Simulation summary

crystal  space group  system  method  result  measured
Sr$_2$GeO$_4$  I4/mmm  -  r2SCAN meta-GGA  shear modulus 81 GPa; Young's modulus 201 GPa  -
AuNb$_4$  R-3m  -  r2SCAN meta-GGA  bulk modulus 181 GPa  -
half-Heusler MgLiSb(110)  -  -  r2SCAN meta-GGA  surface energy 0.56 J/m2  -
CaThRh4  F-43m  -  r2SCAN meta-GGA  net moment 0.00 μB/atom  -
CoPu$_3$  Cmcm  -  r2SCAN meta-GGA  volume 23.5 Å³/atom  volume 21.98 Å³/atom (diffraction)
SnThPo  P4/nmm  -  r2SCAN meta-GGA  volume 31.4 Å³/atom  -
Bi$_4$As$_2$Se$_3$  P-3m1  interstitial O atom  the study of a defect (r2SCAN+rVV10, against HSE06's band edges)  defect's formation energy in mid-gap, under the growth that favours it 1.05 eV; interstitial's formation energy in mid-gap, from its element -1.31 eV  -
Ba3Zr2O7  I4/mmm  -  an optimally tuned hybrid (PBE-based)  tuned share of exact exchange at short range 23.9 %; spread of the Wannier function that it's tuned on 1.73 Å²  -